r²SCAN gives Ta3W2N5 (space group Amm2, orthorhombic) (with the lattice vectors of Ta3Nb2N5) an average DOS within approximately ±0.2 eV of the Fermi level of 0.361 states/eV per atom.
r²SCAN gives c-In2O3 (-1% equibiaxial strain in (001)) a strain energy per atom of 2.229 meV/atom and a ⟨σ_∥⟩ (tension positive) of -2.528 GPa.
GGA-PBEsol predicts that Ti2NBr (space group P-6m2, hexagonal) (+2% equibiaxial strain in (0001)) has an average DOS within approximately ±0.2 eV of the Fermi level of 0.606 states/eV per atom, an average electron speed at the Fermi level of 2.939 10⁵ m/s, a strain energy per atom of 11.53 meV/atom and a ⟨σ_∥⟩ (tension positive) of 6.772 GPa.
GGA-PBEsol predicts that Zn2SnSiO6 (space group R3, rhombohedral) (+1.2% equibiaxial strain in (0001)) has a calculated smallest valence-to-conduction band gap at the same k-point of 2.263 eV.
GGA-PBEsol predicts that Pb4SSe3 (space group P4/mmm, tetragonal) (-1.5% uniaxial deformation along [001]) has a minimum optical phonon frequency ω_min at the Γ point (imaginary modes negative) of 10.67 cm^-1.
r2SCANh gives Na2CuScF6 (space group Fm-3m, cubic) a calculated band gap of 1.26 eV.
LDA gives MnRuCo2Si2 (space group P-3m1, trigonal) (remark: doubtful: it includes the strain energy of another functional's geometry) a formation energy per atom of -0.47 eV/atom.
PBE+D3(BJ) predicts that a sheet of ZnCl2 (biaxially strained in plane by +1%) has a CBM depth below vacuum of 3.40 eV.
GFN1-xTB (tight binding) predicts that In4P3As (space group Amm2) (+3% shear strain between [100] and [001]) has a strain energy per atom of 2.147 meV/atom and a shear stress σ_s of 0.868 GPa.
LDA gives InB5N5P (space group P3m1, trigonal) an average volume per atom of 10.3 Å³/atom.
GGA-PBEsol predicts that L12 Pt3Ga (space group Pm-3m) (+0.75% uniaxial strain along [111]) has an a of 3.893 Å, a theoretical density of 18.43 g/cm³, a mean distance to the closest neighbouring atom of 2.744 Å, a smallest first-neighbour distance of gallium of 2.744 Å, a maximum first-shell bond length around gallium of 2.762 Å and a ⟨ε_⊥⟩ of -0.220 %. As measured, unstrained Pt3Ga (γ', AuCu3 type, Pm-3m) has a = 3.892 Å.
GGA-PBE predicts that SnGe2Si2 (space group R3m, rhombohedral) (at a pressure of 1 GPa) has a relative change in volume ΔV/V_0 of -1.582 %.
GGA-PBEsol gives B3P2As (space group I-4m2, tetragonal) (+0.5% uniaxial deformation along [100]) a minimum optical phonon frequency ω_min at the Γ point (imaginary modes negative) of 208.7 cm^-1.
PBEsol+U gives Cu2AlInTe4 (space group I-4, tetragonal) a calculated band gap of 0.88 eV.
PET-OMAD-S (machine-learned potential) predicts that wurtzite CuI (space group P63mc) has an average volume per atom of 26.4 Å³/atom. Experimentally, CuI (P63mc) has a volume of 28.51 Å³/atom (diffraction).
GGA-PBEsol gives ZrSi5N8 (space group R-3m, rhombohedral) a minimum optical phonon frequency ω_min at the Γ point (imaginary modes negative) of 95.77 cm^-1, an orientationally averaged electronic relative permittivity ε_r,∞ of 6.540 and a n_∞ (orientational average) of 2.557.
GGA-PBEsol gives TaW2O8 (space group Amm2) (-0.8% uniaxial strain along [010]) an average DOS within approximately ±0.4 eV of the Fermi level of 0.201 states/eV per atom, a strain energy per atom of 1.037 meV/atom and a σ_uniaxial (tensile > 0) of -3.269 GPa.
MACE-MPA-0+D3(BJ) (machine-learned potential) gives In2PAs (space group Pmm2) an E − E(I-42d ordering) of 7.899 meV/atom.
r2SCAN+D3(BJ) predicts that a sheet of GaTe has an ionisation energy of 5.52 eV.
GGA-PBEsol gives Cr2VAs2I2 (space group C2/m) (+2.4% uniaxial strain along [001]) (remark: doubtful) an average DOS within approximately ±0.2 eV of the Fermi level of 0.346 states/eV per atom and a spin polarization P close to the Fermi level of 50.61 %.
GGA-PBEsol gives W5Mo (space group Cmmm, orthorhombic) (-3% uniaxial deformation along [100]) (remark: doubtful: the k-mesh, or the interpolation on it, may be too coarse) an average DOS within approximately ±0.2 eV of the Fermi level of 0.520 states/eV per atom.
WC predicts that ZrAl2Sn (space group Pmm2, orthorhombic) (+2% uniaxial deformation along [100]) (remark: doubtful) has an average electron speed at the Fermi level of 4.711 10⁵ m/s.
GGA-PBEsol gives Nb2O5 (space group Pmm2, orthorhombic) an average volume per atom of 12.3 Å³/atom. As measured, Nb2O5 (C2/c) has a volume of 11.91 Å³/atom (diffraction).
PBE+D3(BJ) gives MoSSe (space group P-3m1, trigonal) (under biaxial strain of -4.5% in the (0001) plane, other dimensions fixed) a minimum optical phonon frequency ω_min at the Γ point (imaginary modes negative) of 40.49 cm^-1.
GGA-PBE predicts that TaNbO5 (space group Cmcm, orthorhombic) (at a pressure of 2 GPa) has a maximum first-shell bond length around tantalum of 1.949 Å and a relative change in volume ΔV/V_0 of -1.898 %.
rev-vdW-DF2 gives SnGeSe2 (space group Pmn21) (on the lattice of SnGeS2) a mean distance to the closest neighbouring atom of 2.667 Å and a mean distance d_avg of the 3 nearest atoms from the Se site of 2.673 Å.
GGA-PBE gives Ag2CuSn (space group P21/m) (-0.5% uniaxial strain along [001]) an average volume per atom of 17.8 Å³/atom.
rVV10 predicts that a sheet of Hf4SeS7 has a m_h* (harmonic average over directions) of 0.249 m_0.
GW (G₀W₀@PBE) gives GeSiO4 (space group Cmmm, orthorhombic) (sheared by +1.5% between the [001] and [010] axes) a calculated smallest valence-to-conduction band gap at the same k-point of 5.046 eV.
GGA-PBEsol predicts that ScGa3O6 (space group Cm, monoclinic) (remark: doubtful) has a m_h* (harmonic average over directions) of 3.056 m_0.
GGA-PBEsol predicts that Ga2AlBAs4 (space group P3m1, trigonal) ([1-100] axis strained by -4.5%, remaining dimensions unchanged) has a mean distance to the closest neighbouring atom of 2.267 Å, a smallest first-neighbour distance of gallium of 2.352 Å and a maximum first-shell bond length around gallium of 2.430 Å.
PET-OMat-S+D3(BJ) (machine-learned potential) gives HgZnS2 (space group P3m1) (+1% uniaxial strain along [11-20]) an average volume per atom of 22.6 Å³/atom.